Simulation summary

Within GGA-PBEsol, Na₂SICl₃Br₂ in #42 is found to have a ΔH_f of -0.8 eV/atom.
SrMg₃Pd₂ in #191 was studied in GGA-PBEsol, where its ΔH_f equals -0.5 eV/atom.
W₅TiAl₂ in #115 was studied in mBEEF, where its ΔH_f equals -0.1 eV/atom.
ordered In₀.₂Ga₀.₈P in #44 was studied in LDA (remark: doubtful: it includes the strain energy of another functional's geometry), where its ΔH_f equals -0.4 eV/atom.
Within GGA-PBEsol, RhAl₂In in #119 is found to have a ΔH_f of -0.2 eV/atom.
B2 PdCu in #221 was studied in SCAN, where its ΔH_f equals -0.1 eV/atom. As measured, it has a formation enthalpy of -25.3 kJ/mol.
half-Heusler NbIrGe was studied in PET-MAD-S 1.6 (machine-learned potential), where its ΔH_f equals -0.7 eV/atom.
Within HSE, TiV₂Sb in #40 (remark: doubtful: it includes the strain energy of another functional's geometry) is found to have a ΔH_f of -0.3 eV/atom.